Computed values

- hexagonal W3NbSe8 [No. 187], (0001) biaxial strain, ε = +1%: rVV10 (remark: without LO-TO splitting) maximum zone-center phonon frequency (no LO-TO splitting) 296 cm⁻¹
- trigonal ZnCdSeTe [No. 156], -0.8% strain applied along the [11-20] axis: Stillinger-Weber (force field) (remark: without LO-TO splitting) maximum zone-center phonon frequency (no LO-TO splitting) 298 cm⁻¹
- rhombohedral Al2YLaO6 [No. 155]: SevenNet-0+D3(BJ) (machine-learned potential) (remark: without LO-TO splitting) maximum zone-center phonon frequency (no LO-TO splitting) 752 cm⁻¹
- orthorhombic IrRhO4 [No. 65], external pressure of 16 GPa: PET-OMAD-S (machine-learned potential) (remark: without LO-TO splitting) maximum zone-center phonon frequency (no LO-TO splitting) 824 cm⁻¹
- orthorhombic Zr3HfSi4 [No. 59]: PET-OMAD-S (machine-learned potential) (remark: without LO-TO splitting) maximum zone-center phonon frequency (no LO-TO splitting) 366 cm⁻¹
- rhombohedral Al2PSb [No. 160], (0001) biaxial strain, ε = +2%: PBEsol (remark: without LO-TO splitting) maximum zone-center phonon frequency (no LO-TO splitting) 408 cm⁻¹
- trigonal TiHf2CN2 [No. 156]: PET-OMAD-S (machine-learned potential) (remark: without LO-TO splitting) maximum zone-center phonon frequency (no LO-TO splitting) 634 cm⁻¹
- Ga2SeS [P21/m]: PET-OMAD-S+D3(BJ) (machine-learned potential) (remark: without LO-TO splitting) maximum zone-center phonon frequency (no LO-TO splitting) 341 cm⁻¹; vs experimental value: GaSe0.5S0.5 (alloy, layered hexagonal, P63/mmc): highest zone-centre phonon = 340 cm⁻¹ (Raman spectroscopy)
- Sr2HfNbO6 [P4/mmm]: PBEsol (remark: without LO-TO splitting) maximum zone-center phonon frequency (no LO-TO splitting) 746 cm⁻¹
- rhombohedral Li2SbVO6 [No. 148], using the Li2SbNbO6 cell parameters: PBEsol (remark: without LO-TO splitting) maximum zone-center phonon frequency (no LO-TO splitting) 737 cm⁻¹
- tetragonal SnTi2PbO6 [No. 123]: MACE-MPA-0 (machine-learned potential) (remark: without LO-TO splitting) maximum zone-center phonon frequency (no LO-TO splitting) 645 cm⁻¹
- Ni2MnTl [Fm-3m]: WC (remark: without LO-TO splitting) maximum zone-center phonon frequency (no LO-TO splitting) 209 cm⁻¹
- B2 CuY: PBE (remark: without LO-TO splitting) maximum zone-center phonon frequency (no LO-TO splitting) 138 cm⁻¹
- tetragonal Pb2SSe [No. 123], +1% strain applied along the [001] axis: TPSS (remark: without LO-TO splitting) maximum zone-center phonon frequency (no LO-TO splitting) 87 cm⁻¹
- trigonal WNbSSe3 [No. 156]: GFN1-xTB (tight binding) (remark: without LO-TO splitting) maximum zone-center phonon frequency (no LO-TO splitting) 402 cm⁻¹
- trigonal Al3NPAs [No. 156]: PBEsol (remark: without LO-TO splitting) maximum zone-center phonon frequency (no LO-TO splitting) 662 cm⁻¹
- cubic V2Co [No. 225]: PBEsol (remark: without LO-TO splitting) maximum zone-center phonon frequency (no LO-TO splitting) 250 cm⁻¹
- tetragonal PbTiO3 [P4mm], +2% biaxial strain in the (110) plane: PBEsol (remark: without LO-TO splitting) maximum zone-center phonon frequency (no LO-TO splitting) 679 cm⁻¹; vs experimental value: unstrained PbTiO3 (tetragonal perovskite, P4mm): highest zone-centre phonon = 626.8 cm⁻¹ (ceramic, 300 K, unpolarised Raman)
- perovskite MgGeO3 [Pnma]: SevenNet-l3i5 (machine-learned potential) (remark: without LO-TO splitting) maximum zone-center phonon frequency (no LO-TO splitting) 709 cm⁻¹; vs experimental value: MgGeO3 (R-3): highest zone-centre phonon = 722 cm⁻¹ (powder, Raman and infrared spectroscopy)
- hafnium disulfide, freestanding sheet: PBEsol (remark: without LO-TO splitting) maximum zone-center phonon frequency (no LO-TO splitting) 324 cm⁻¹
- RuCoSi4 [R-3m]: MACE-MPA-0 (machine-learned potential) (remark: doubtful: it relaxed to a cell whose proportions differ from the given one's by over 8%; without LO-TO splitting) maximum zone-center phonon frequency (no LO-TO splitting) 334 cm⁻¹
- trigonal magnesium silicon nitride [No. 156]: PET-MAD-S 1.6 (machine-learned potential) (remark: without LO-TO splitting) maximum zone-center phonon frequency (no LO-TO splitting) 1070 cm⁻¹; vs experimental value: MgSiN2 (wurtzite-derived orthorhombic, Pna21): highest zone-centre phonon = 1026 cm⁻¹ (powder, Raman)
- trigonal VMnSb2 [No. 164]: PET-OMat-S (machine-learned potential) (remark: without LO-TO splitting) maximum zone-center phonon frequency (no LO-TO splitting) 215 cm⁻¹
- CsKCdSe2 [P-4m2]: PBEsol (remark: without LO-TO splitting) maximum zone-center phonon frequency (no LO-TO splitting) 144 cm⁻¹
- chalcopyrite silver aluminium selenide [No. 122], external pressure of 3 GPa: PBE (remark: without LO-TO splitting) maximum zone-center phonon frequency (no LO-TO splitting) 363 cm⁻¹
- rhombohedral Al2InScO6 [No. 146], (11-20) biaxial strain, ε = -1%: PBEsol (remark: without LO-TO splitting) maximum zone-center phonon frequency (no LO-TO splitting) 698 cm⁻¹
- rhombohedral boron trioxide [No. 167]: r2SCAN+rVV10 (remark: without LO-TO splitting) maximum zone-center phonon frequency (no LO-TO splitting) 1292 cm⁻¹
- MnCoSe [F-43m]: SevenNet-l3i5 (machine-learned potential) (remark: without LO-TO splitting) maximum zone-center phonon frequency (no LO-TO splitting) 200 cm⁻¹
- cubic MoLaMgNaO6 [No. 216]: PET-OMat-S+D3(BJ) (machine-learned potential) (remark: without LO-TO splitting) maximum zone-center phonon frequency (no LO-TO splitting) 852 cm⁻¹
- cubic Cu2Na [No. 227]: PBEsol (remark: without LO-TO splitting) maximum zone-center phonon frequency (no LO-TO splitting) 251 cm⁻¹
- trigonal ZnHgS2 [No. 156], +0.8% strain applied along the [0001] axis: PET-MAD-S 1.6 (machine-learned potential) (remark: without LO-TO splitting) maximum zone-center phonon frequency (no LO-TO splitting) 320 cm⁻¹
- vacancy-ordered double perovskite cesium hexabromostannate [No. 225], using the Cs2SnCl6 cell parameters: PET-MAD-S 1.6 (machine-learned potential) (remark: without LO-TO splitting) maximum zone-center phonon frequency (no LO-TO splitting) 218 cm⁻¹; vs experimental value: unstrained Cs2SnBr6 (Fm-3m): highest zone-centre phonon = 222 cm⁻¹ (298 K, nu3 (t1u) mode)